DFT results

When a (100) surface slab of TiAu (≈14 Å thick, Au → Ag substitution at the outermost Au sites) is calculated with HSE12s (remark: doubtful), the work function is 4.07 eV.

We ran BEEF-vdW on the (110) surface of ZrGe [Pnma] (6.8 Å film) and found that its density of states within about 0.2 eV of the Fermi level is 0.682 states/eV per atom.

When the Cu4Al (101) surface [I4/m, No. 87] (film thickness 9.2 Å) is calculated with DFT (PBEsol), the surface energy is 1.93 J/m².

When a Ga-for-Ge substitution in HfTa2Ge2 [P4/mbm, No. 127] (sublattice concentration 1/12) is calculated with r2SCAN meta-GGA, the density of states within about 0.4 eV of the Fermi level is 0.265 states/eV per atom.

We ran HSE06 hybrid DFT on the BaLaAu4 (11-20) surface [P6/mmm, No. 191] (film thickness 9.5 Å) and found that its work function is 3.30 eV.

When Ti2ZrMoSe3S5 [Cm, No. 8] is calculated with r2SCAN+rVV10, the formation energy is -1.31 eV per atom.

We ran r2SCAN meta-GGA on an As-for-S substitution in ReSSe [I-4m2, No. 119] (sublattice concentration 1/8) and found that its lattice constant a is 6.868 Å, its lattice constant c is 9.736 Å, its mean distance from the doped site to its 3 nearest neighbours is 2.455 Å and its change in volume per atom is 0.547 %.

We ran rev-vdW-DF2 on neutral antisite Mo on the Ta sublattice in Ta2NbMoSe8 [P-6m2, No. 187] (36-atom supercell, elemental reference states) (remark: doubtful: it includes the strain energy of another functional's geometry) and found that its formation energy is 0.51 eV.

We ran r2SCAN meta-GGA on MnCo2Ni2Pt3 [Cm, No. 8] and found that its volume is 13.1 Å³ per atom.

When cubic perovskite KNbO3 is calculated with LDA (VWN), the calculated band gap is 1.51 eV.

When neutral antisite Ni on the Pd sublattice in PdNi2S4 [I4_1/amd, No. 141] (28-atom supercell, elemental reference states) is calculated with DFT-LDA (remark: doubtful: it includes the strain energy of another functional's geometry), the formation energy is -0.02 eV.

When the WPt5 (010) surface [Cmmm, No. 65] (film thickness 17.6 Å) is calculated with HSE12s, the work function is 4.96 eV.

We ran r2SCAN meta-GGA on a Sc-for-Zr substitution (site 1 of 2) in HfZr4Co5 [P4/mmm, No. 123] (sublattice concentration 1/16) (remark: doubtful) and found that its substitution energy is -0.22 eV.

When the Sc2CuGa2 (100) surface [P4/mbm, No. 127] (film thickness 9.7 Å) is calculated with HSE12s (remark: doubtful: it includes the strain energy of another functional's geometry), the surface energy is 1.63 J/m².

When In substituting for Ge in Cu2GeS3 [Imm2] (1 in 5) is calculated with r2SCAN meta-GGA, the density of states within about 0.4 eV of the Fermi level is 0.245 states/eV per atom.

We ran r2SCAN+D3(BJ) on a neutral S monovacancy (next to 1 Mo and 2 Ta) in TaMoS2Se2 [Pmc2_1, No. 26] (simulation box of 24 atoms) and found that its density of states within about 0.4 eV of the Fermi level is 0.366 states/eV per atom.

We ran HSE06 hybrid DFT on SrMg5SeS5 [P1] and found that its calculated band gap is 3.83 eV.

We ran r2SCAN meta-GGA on a neutral Ni monovacancy (site 2 of 2) in NbNi2 [P6_3/mmc, No. 194] (simulation box of 36 atoms) and found that its mean outward shift of the defect site's first shell of neighbours is -0.104 Å and its largest shift of a host atom is 0.165 Å.

We ran r2SCAN meta-GGA on Cs2NiPo2 [Immm, No. 71] and found that its lattice constant a is 4.010 Å, its lattice constant b is 8.632 Å, its lattice constant c is 11.58 Å, its density is 6.150 g/cm³, its mean distance to the nearest neighbour is 3.148 Å and its shortest distance between two atoms is 2.649 Å.

When a Ni-for-Pd substitution in Heusler ScPd2In (sublattice concentration 1/16) is calculated with optB88-vdW, the density of states within about 0.4 eV of the Fermi level is 0.552 states/eV per atom.

When a (110) surface slab of MgZnTe2 (~11 Å thick) is calculated with HSE06 hybrid DFT, the calculated band gap is 2.85 eV.

When InTe [C2/m, No. 12] is calculated with r2SCAN+rVV10, the calculated band gap is 0.60 eV. When InTe (I4/mcm) is measured, the band gap is 0.22 eV (polycrystal, optical absorption).

When CaLaAgSe3 [P2_1/m, No. 11] is calculated with DFT-LDA, the mean electron effective mass is 0.44 electron masses.

We ran BEEF-vdW on the MgRuRhSi (110) surface [F-43m, No. 216] (film thickness 6.3 Å) and found that its work function is 4.51 eV.

When Ta3SiGe4 [P-43m] is calculated with vdW-DF, the formation energy is 0.83 eV per atom.

We ran r2SCAN+D3(BJ)-ATM+SOC on a 2D form of Ag2RhCl6 [R-3, No. 148] (number of layers: 2) and found that its work function is 6.99 eV.

When a Bi-for-Sr substitution in tetragonal SrTiO3 [I4/mcm, No. 140] (dopant: Bi, 25%) is calculated with DFT (PBEsol), the calculated widest gap near the Fermi level is 2.341 eV and the calculated gap between filled and empty levels is 0.000 eV. In the lab, SrTiO3 (perovskite, I4/mcm) shows a band gap of 3.25 eV (single crystal, 8 K, time-gated photoluminescence).

We ran HSE06 hybrid DFT on PdPtAg2O4 [P2/m, No. 10] and found that its calculated band gap is 0.98 eV.

We ran DFT (PBEsol) on RuSnSe [P2_1/c, No. 14] and found that its elastic Debye temperature is 270.1 K.

We ran HSE06 hybrid DFT on neutral interstitial C in ZrCd3 [Pm-3m, No. 221] (simulation box of 32 atoms) and found that its density of states within about 0.4 eV of the Fermi level is 0.535 states/eV per atom.

We ran DFT (PBEsol) on a (0001) surface slab of Fe7Ni2 (≈7-Å-thick layer, film plane {111} in the underlying cubic frame, outermost Fe exchanged for Mn) and found that its work function is 3.77 eV.

When the (100) surface of CoPt2Ni [I4/mmm] (9.4 Å film) is calculated with r2SCAN+rVV10, the work function is 5.16 eV.